PET-MAD-S 1.6+D3(BJ) (machine-learned potential) gives wurtzite CdTe (P6_3mc, no. 186) a volume of 34.6 Å3/atom. When CdTe (F-43m) is measured, the volume is 34.01 Å³/atom (diffraction).
GLLB-SC predicts that CaTiPb2O6 (P4mm) (-0.75% biaxial strain in the (001) plane) has an electron effective mass of 0.46 m_0.
HSE06 predicts that tetragonal Ag2AlH5 (P4/mmm, no. 123) (in the Na2AlH5 lattice) has a theoretical electronic band gap of 0.86 eV.
PBEsol predicts that Fe2PdAl2B2 (Cmmm) (-2.4% biaxial strain in the (001) plane, other dimensions held) (remark: doubtful) has an elastic strain energy of 19.35 meV per atom.
HSE06 gives hexagonal YInCO (P6_3mc, no. 186) a theoretical electronic band gap of 1.95 eV.
PBEsol predicts that UNi5 (F-43m) has a volume of 12.4 Å3/atom.
PBEsol predicts that orthorhombic ZrCoNiZn (F222, no. 22) (remark: doubtful: it relaxed to a cell whose proportions differ from the given one's by over 8%) has a D(E) averaged from about 0.2 eV below to about 0.2 eV above E_F of 0.760 states/eV per atom and a mean Fermi speed of 3.138 10⁵ m/s.
PBEsol gives orthorhombic Li5MnPt6 (Immm, no. 71) ((001)-layered antiferromagnetic order) a volume of 13.4 Å3/atom.
TASK predicts that trigonal Pb2Cd6S7Se (P3m1, no. 156) has an electron effective mass of 0.37 m_0.
SCAN+rVV10 gives cubic Ir21B6Sn2 (Fm-3m, no. 225) (under 10 GPa) a theoretical electronic band gap of 0.00 eV.
CHGNet 0.3.0+D3(BJ) (machine-learned potential) predicts that beta-Li3N (+1.5% [11-20]/[1-100] shear strain) has an elastic strain energy of 0.268 meV per atom and a τ of 0.429 GPa.
r2SCAN gives Zr (Fm-3m) a volume of 23.3 Å3/atom. In experiments on Zr (Im-3m), the volume is 23.72 Å³/atom (diffraction).
PBEsol gives rhombohedral Ag3Cu2NiSn2 (R3m, no. 160) (under 4 GPa) a D(E) averaged from about 0.2 eV below to about 0.2 eV above E_F of 0.318 states/eV per atom.
LDA gives BaEr2CoO5 (Immm) (remark: doubtful) a theoretical electronic band gap of 0.00 eV.
TASK gives triclinic C5H13N3O3 (P-1, no. 2) (biaxially strained by +2% in the (001) plane) a theoretical minimum direct energy gap of 4.627 eV.
PBEsol predicts that Na2LiCa6N3S3 (C2/m) has a volume of 18.8 Å3/atom.